Computed values

Crystal & Space group & Theory & Volume [Å³/atom] & observed \\
\hline
yttrium tantalum oxide (YTaO₄) & P2₁/c & SevenNet-0+D3(BJ) (machine-learned potential) & 13.3 & YTaO4 (P2/c): volume 12.22 Å³/atom (diffraction) \\
Sc₂InAlGaN₅ & Imm2 & LDA & 10.4 & - \\